DFT results

crystal; space group; system; functional; remark; atomic volume [Å³ per atom]; lab value
trigonal Bi₂Se; P3̄m1; -; GFN1-xTB (tight binding); doubtful: it relaxed to a cell whose proportions differ from the given one's by over 8%; 28.4; -
rhombohedral Sc₂O₃; R3̄c; -; LDA; -; 11.2; Sc2O3 (Ia-3): volume = 11.89 Å³/atom (296 K, diffraction)
Pb4C3Ge; P3m1; -; rev-vdW-DF2; -; 21.9; -
orthorhombic PtNiGeSi; Pmc2₁; -; MACE-MPA-0 (machine-learned potential); -; 14.5; -
NiCuAl6; P-6m2; at 12 GPa; LDA; -; 13.2; -
WMoO6; P4/nmm; -; MACE-MPA-0 (machine-learned potential); -; 14.6; -
Tc; Fm-3m; -; MACE-MPA-0 (machine-learned potential); -; 14.7; Tc (P63/mmc): volume = 14.30 Å³/atom (diffraction)
cubic K₂TaSbO₆; Fm3̄m; -; PET-OMAD-S (machine-learned potential); -; 12.6; -
orthorhombic ordered SnS₀.₅Se₀.₅; Pmn2₁; under an applied pressure of 1.5 GPa; rVV10; -; 26.2; -
LaSc2S4Br; P4/mmm; -; PBE; -; 29.7; -
alpha-Al₂S₃; P6₁; +2% (0001) biaxial strain; PBE; -; 22.6; -
TiRuIrAl; P4mm; -; PET-OMat-S (machine-learned potential); -; 14.2; -
tetragonal AlNbO₄; P4̄m2; -; SCAN; -; 9.8; -
monoclinic Li₂HfMoO₆; C2; -1.6% (010) biaxial strain; PBE; -; 12.3; -
rhombohedral Zr₂Ti₄NbN₇; R3̄m; under an applied pressure of 6 GPa; rSCAN; -; 10.2; -
MgO; Pm-3n; -; r2SCAN; -; 14.4; MgO (Fm-3m): volume = 9.33 Å³/atom (diffraction)